{"formula": "Ge2SSe", "sg": "P21/m, #11", "xc": "rev-vdW-DF2", "average volume per atom [Å³ per atom]": 22.2}
{"formula": "WZ aluminum arsenide", "xc": "PBE+D3", "average volume per atom [Å³ per atom]": 23.5, "measured": "AlAs (F-43m): volume = 22.67 Å³/atom (diffraction)"}
{"formula": "AsGa2P2Sb", "sg": "Imm2, #44", "xc": "GGA-PBE", "average volume per atom [Å³ per atom]": 23.8}
{"formula": "Al4N3P", "sg": "P3m1", "xc": "GGA-PBEsol", "average volume per atom [Å³ per atom]": 12.5}
{"formula": "Ag8K2Se3Te3", "sg": "Pmm2, #25", "xc": "MACE-MPA-0 (machine-learned potential)", "average volume per atom [Å³ per atom]": 26.7}
{"formula": "C4SiSn3", "sg": "P-43m, #215", "xc": "GGA-PBEsol", "average volume per atom [Å³ per atom]": 14.3}
{"formula": "ZrTaSiGe", "sg": "Pmmm", "xc": "GGA-PBE", "average volume per atom [Å³ per atom]": 17.6}
{"formula": "Be6P2BiAs", "sg": "Fmm2", "xc": "GGA-PBE", "average volume per atom [Å³ per atom]": 15.1}